zinc-blende BP [F-43m], +3% biaxial strain in the (001) plane by DFT (LDA) (remark: without LO-TO splitting) → highest optical phonon frequency at Γ 793 cm^-1 [expt.: unstrained BP (zinc blende, F-43m): highest zone-centre phonon 794 cm⁻¹ (300 K, Raman scattering)]
GeSi5 [Imm2], at 4 GPa by DFT-PBEsol (remark: without LO-TO splitting) → highest optical phonon frequency at Γ 522 cm^-1
rhombohedral InScO3 [R3c] by DFT-PBE (remark: without LO-TO splitting) → highest optical phonon frequency at Γ 606 cm^-1
orthorhombic LiLaGeP2 [Pmmm] by SevenNet-0 (machine-learned potential) (remark: without LO-TO splitting) → highest optical phonon frequency at Γ 288 cm^-1
hexagonal Ba2AgAuBi2 [P-6m2], -3% uniaxial strain along [0001] by PET-OMat-S (machine-learned potential) (remark: without LO-TO splitting) → highest optical phonon frequency at Γ 115 cm^-1
HfRu3Nb2N6 [P3m1] by MACE-MPA-0 (machine-learned potential) (remark: doubtful: it relaxed to a cell whose proportions differ from the given one's by over 8%; without LO-TO splitting) → highest optical phonon frequency at Γ 525 cm^-1
trigonal Mg3SSe2 [P3m1] by DFT-PBE (remark: without LO-TO splitting) → highest optical phonon frequency at Γ 350 cm^-1
GeSi2O6 [C2], -2% uniaxial strain along [001] by rigid-ion Morse (force field) (remark: without LO-TO splitting) → highest optical phonon frequency at Γ 1047 cm^-1
tetragonal CoPdSi4 [P4/mmm] by DFT-PBEsol (remark: without LO-TO splitting) → highest optical phonon frequency at Γ 396 cm^-1
Ti3AlN [Pm-3m], +2% uniaxial strain along [110] by DFT-PBEsol (remark: without LO-TO splitting) → highest optical phonon frequency at Γ 675 cm^-1
monoclinic AgBiO2 [C2/c], on the lattice of NaBiO2 by MACE-MPA-0 (machine-learned potential) (remark: without LO-TO splitting) → highest optical phonon frequency at Γ 406 cm^-1
Mg3GeZn2O6 [P3m1] by MACE-MPA-0 (machine-learned potential) (remark: without LO-TO splitting) → highest optical phonon frequency at Γ 560 cm^-1